Simulation summary

At the DFT-HSE06 level, AgPdF6 (P-1) shows a calculated energy gap of 2.33 eV.

At the DFT-HSE06 level, Cs$_{2}$NaTaSe$_{4}$ (cesium sodium tantalum selenide) (Fddd) shows a calculated energy gap of 3.15 eV.

According to r2SCANh, Nb$_{12}$Sr$_{8}$BaTl$_{3}$O$_{39}$N (Pm) (NSP calculation) has a calculated energy gap of 2.29 eV.

At the DFT-r2SCAN level, SnAg$_{3}$Ge$_{4}$P$_{6}$ (I$\bar{4}$2m) shows a calculated energy gap of 0.75 eV.

According to GW (G0W0 from r2SCAN), wolframite TaInO$_{4}$ (P2/c) (start: r²SCAN) has a calculated energy gap of 5.74 eV.

At the DFT-HSE06 level, GaAlO2 (R-3m) shows a calculated energy gap of 0.00 eV.

According to DFT-r2SCAN, Ba$_{2}$Cu$_{2}$O$_{3}$ (barium copper oxide) (C2/m) has a calculated energy gap of 2.17 eV.

At the DFT-HSE06 level, Ag$_{2}$S (silver sulfide) (P2$_{1}$2$_{1}$2$_{1}$) shows a calculated energy gap of 0.00 eV. Experimentally, Ag2S (P21/c) has a band gap of 1.1 eV (approximate value).

At the DFT-r2SCAN level, Ti6C5O (P4/mmm) shows a calculated energy gap of 0.00 eV.

According to r2SCAN+U, TiV$_{2}$O$_{6}$ (titanium vanadium oxide) (Cm) has a calculated energy gap of 1.10 eV.

At the DFT-HSE06 level, LiZnN (F-43m) shows a calculated energy gap of 1.95 eV. In the lab, it shows a band gap of 1.91 eV (at an unstated temperature).

According to DFT-HSE06, CaGe2O5 (P-1) has a calculated energy gap of 4.62 eV.

According to DFT-HSE06, AlLiGe$_{2}$N$_{4}$ (Pc) has a calculated energy gap of 4.59 eV.

At the r2SCAN+U level, Fe$_{2}$MoO$_{6}$ (iron molybdenum oxide) (P4$_{2}$/mnm) shows a calculated energy gap of 1.90 eV.

At the DFT-HSE06 level, Hf$_{3}$TiGe$_{7}$TcF$_{32}$ (Cm) shows a calculated energy gap of 3.11 eV.

At the GW (G0W0 from r2SCAN) level, SnF$_{3}$ (tin fluoride) (C2/c) (start: r²SCAN) shows a calculated energy gap of 6.87 eV.

According to DFT-r2SCAN, MoB2O6 (Pnma) has a calculated energy gap of 3.15 eV.

According to DFT-HSE06, In$_{15}$CmTe$_{8}$Se$_{16}$ (Cm) has a calculated energy gap of 2.18 eV.

At the DFT-HSE06 level, CdF$_{2}$·2H$_{2}$O (I$\bar{4}$m2) shows a calculated energy gap of 5.62 eV.

According to DFT-r2SCAN, Na$_{2}$BiCu$_{4}$O$_{8}$ (sodium bismuth copper oxide) (P2/c) has a calculated energy gap of 0.00 eV.

At the GW (G0W0 from r2SCAN) level, orthorhombic SrPbO3 (Pnma) (start: r²SCAN) shows a calculated energy gap of 1.62 eV. When SrPbO3 (Pnma) is measured, the band gap is 1.76 eV (optical).

According to DFT-r2SCAN, SrMg$_{3}$Hf$_{4}$O$_{12}$ (strontium magnesium hafnium oxide) (R3) has a calculated energy gap of 5.25 eV.

At the DFT-HSE06 level, WCoGdNaO$_{6}$ (P2$_{1}$) shows a calculated energy gap of 3.76 eV.

According to DFT-HSE06, PdO$_{2}$ (palladium oxide) (Pnnm) has a calculated energy gap of 2.31 eV.

According to DFT-HSE06, TiBiSrO$_{3}$F$_{3}$ (Pc) has a calculated energy gap of 4.73 eV.

At the DFT-HSE06 level, AlLaSrBaO$_{5}$ (Fmmm) shows a calculated energy gap of 4.93 eV.

At the DFT-HSE06 level, Zn$_{4}$PSeSCl (Pmmn) shows a calculated energy gap of 1.97 eV.

At the DFT-r2SCAN level, Ca6Te2O13 (P1) shows a calculated energy gap of 3.36 eV.

At the r2SCAN+rVV10 level, OsSbSe (P2$_{1}$/c) shows a calculated energy gap of 0.83 eV.

According to DFT-HSE06, PbMgCl$_{6}$ (lead magnesium chloride) (P$\bar{3}$1c) has a calculated energy gap of 2.90 eV.

At the G0W0 with spin-orbit coupling level, HfS$_{2}$ (hafnium sulfide) (P6$_{3}$mc) shows a calculated energy gap of 2.43 eV. Experiment gives HfS2 (1T, CdI2-type, P-3m1) a band gap of 1.99 eV (300 K, optical absorption).

At the DFT-HSE06 level, SrZnAlF$_{7}$ (strontium zinc aluminum fluoride) (C2/c) shows a calculated energy gap of 7.98 eV.